Calculated properties

- rhombohedral ordered CdIn1.5Al0.5O4 [#166]: PW91 (remark: doubtful: it includes the strain energy of another functional's geometry) formation energy -1.69 eV/atom
- 3C-silicon carbide [#216]: vdW-DF-C09 (remark: doubtful: it includes the strain energy of another functional's geometry) formation energy -0.26 eV/atom; vs experiment: formation enthalpy -65.3 kJ/mol (cubic, beta, 298.15 K)
- rhombohedral CrF3 (chromium trifluoride) [#167], FM spin arrangement: rSCAN (remark: doubtful: it includes the strain energy of another functional's geometry) formation energy -3.08 eV/atom; vs experiment: CrF3 (R-3c): formation enthalpy -1110 kJ/mol (298 K)
- orthorhombic SnTiAs2Se2 [#44]: PBE formation energy -0.37 eV/atom
- trigonal NbBi2Te3 [#164]: LDA (remark: doubtful: it includes the strain energy of another functional's geometry) formation energy 0.19 eV/atom
- orthorhombic PtCoFe2 [#71]: PBE formation energy -0.04 eV/atom
- orthorhombic ordered Ti0.5Hf0.5O2 [#65]: PBE formation energy -3.26 eV/atom; vs experiment: HfTiO4 (orthorhombic alpha-PbO2 type, disordered, Pbcn): formation enthalpy -2034 kJ/mol (powder, 298 K, oxide-melt solution calorimetry with tabulated oxide enthalpies)
- orthorhombic ScNbO4 (scandium niobate) [#65]: PBEsol (remark: doubtful: it includes the strain energy of another functional's geometry) formation energy -3.04 eV/atom
- monoclinic VBiNa4O6 [#15]: PBE+U formation energy -1.94 eV/atom
- tetragonal Ga8ZnV2La2 [#139]: PBE formation energy -0.25 eV/atom
- CaGdCuO4 [I4mm]: PBEsol formation energy -2.33 eV/atom
- orthorhombic WTiSi4 [#38]: TPSS (remark: doubtful: it includes the strain energy of another functional's geometry) formation energy -0.28 eV/atom
- tetragonal VHfN2 [#123]: PBE (remark: not the ground state) formation energy -1.32 eV/atom
- hexagonal Be3GaPBi2 [#187]: PBE formation energy 0.20 eV/atom
- monoclinic MoTiZr2Se8 [#10]: r2SCAN+rVV10 (remark: doubtful: it includes the strain energy of another functional's geometry) formation energy -1.17 eV/atom
- orthorhombic ordered Ga1.5Al0.5NSb [#35]: MACE-MPA-0 (machine-learned potential) (remark: doubtful: it relaxed to a cell whose proportions differ from the given one's by over 8%) formation energy -0.14 eV/atom
- hexagonal ordered In0.5Ga0.5Se0.5Te0.5 [#187]: PBE+D3(BJ) formation energy -0.35 eV/atom
- tetragonal ordered AlP0.75As0.25 [#121]: LDA formation energy -0.57 eV/atom
- monoclinic ordered Ga0.5Al0.5P0.375As0.625 [#6]: PBEsol formation energy -0.40 eV/atom
- tetragonal Co7Fe [#123]: LDA (remark: doubtful: it includes the strain energy of another functional's geometry) formation energy 0.04 eV/atom
- rhombohedral BiAsSeTe2 [#160]: PBE+D3(BJ) formation energy -0.16 eV/atom
- tetragonal V2S5 (divanadium pentasulfide) [#139]: PBE formation energy -0.35 eV/atom
- orthorhombic Cr4TbP2 [#58]: PBE formation energy -0.59 eV/atom
- trigonal Cd2LaGe2 [#164]: PBE formation energy -0.35 eV/atom
- monoclinic ordered In0.5Sc0.25Al0.25N [#8]: PBE formation energy -0.62 eV/atom
- Cd4SnGeSi2N8 [P1]: PBE (remark: doubtful: it includes the strain energy of another functional's geometry) formation energy -0.14 eV/atom
- orthorhombic VNb2Ta2N5 [#44]: PBEsol formation energy -1.17 eV/atom
- monoclinic PbGeSiS6 [#3]: LDA (remark: doubtful: it includes the strain energy of another functional's geometry) formation energy -0.14 eV/atom
- In4BP3Sb2 [Cm]: PBEsol formation energy 0.05 eV/atom
- Hf2SSe3 [P-3m1], P-3m1 order with 25% unlike pairs: PBE+D3(BJ) formation energy -1.43 eV/atom
- Ta5WC2N4 [Cm]: PBE formation energy -0.84 eV/atom
- rhombohedral ZnMgNI [#160]: PBEsol (remark: doubtful: it includes the strain energy of another functional's geometry) formation energy -0.37 eV/atom